Calculated properties

Crystal, Space group, System, Method, Remark, Magnetization M [μ_B/atom], experiment
alpha-O, -, initialized in the C2/c phase, rVV10+SOC, -, 1.00, -
Sc2Co3Ir3B4, P6/mmm, -, GGA-PBEsol, -, 0.00, -
FeNbO3, No. 148, -, HSE, -, 0.60, -
NiBi2O6, No. 136, ferromagnetically ordered, r²SCAN, -, 0.22, -
Hf4FeZn3, No. 123, ferromagnetically ordered, DFT-LDA, -, 0.06, -
LuFeC2, P4/nmm, -, GGA-PBEsol, -, 0.19, -
MgMnRu2, No. 166, "(0001) biaxial strain, ε∥ = +3%, ε⊥ = 0", r²SCAN, -, 0.00, -
AlB2-type MnB2, P6/mmm, +2.25% shear strain between [1-100] and [0001], GGA-PBEsol, -, 0.00, "unstrained MnB2 (AlB2 type, P6/mmm): saturation moment per atom 0.0833 μB (bulk magnetic measurements)"
Mn2CoSn3, Cmmm, -, TASK, -, 1.34, -
Cr2AuSe4, Fd-3m, -, r2SCAN+SOC, -, 0.77, -
MgScTi4Co6, No. 139, -, r²SCAN, -, 0.26, -
RuPd3Ge2Si2, No. 99, (001) plane strained biaxially by -0.75%, MS0, -, 0.07, -
FeCo2Sn, No. 123, -, LDA (VWN), -, 1.25, "FeCo2Sn (Fm-3m): saturation moment per atom 1.295 μB (film, 5 K, magnetometry)"
Tl2LiMnH6, No. 164, at a pressure of 6 GPa, HSE, -, 0.20, -
OsCl4, No. 65, "(001) biaxial strain, ε∥ = +2%, ε⊥ = 0", HSE06+D3, -, 0.00, -
ZrWCoSi2, No. 119, (001) plane strained biaxially by +1.5%, r²SCAN, -, 0.39, -
Ba2UAg2S5, No. 12, -, optB88-vdW+U+SOC, -, 0.16, -
FeHgO, No. 12, ferromagnetically ordered, HSE, -, 1.27, -
VSnPt2S8, P3m1, -, HSE06+D3(BJ), -, 0.08, -
NpCuPO, No. 129, -, OFR2, -, 0.76, -
SnV2S5Te, P3m1, +0.5% biaxial strain in the (0001) plane, rev-vdW-DF2, -, 0.15, -
MgNi2, No. 62, in the unit cell of MgPd2, GGA-PBEsol, -, 0.04, -
PdRu6Sn4, P3m1, at 3 GPa, GGA-PBEsol, -, 0.09, -
TiV2MoO6, No. 146, -, HSE, doubtful, 0.20, -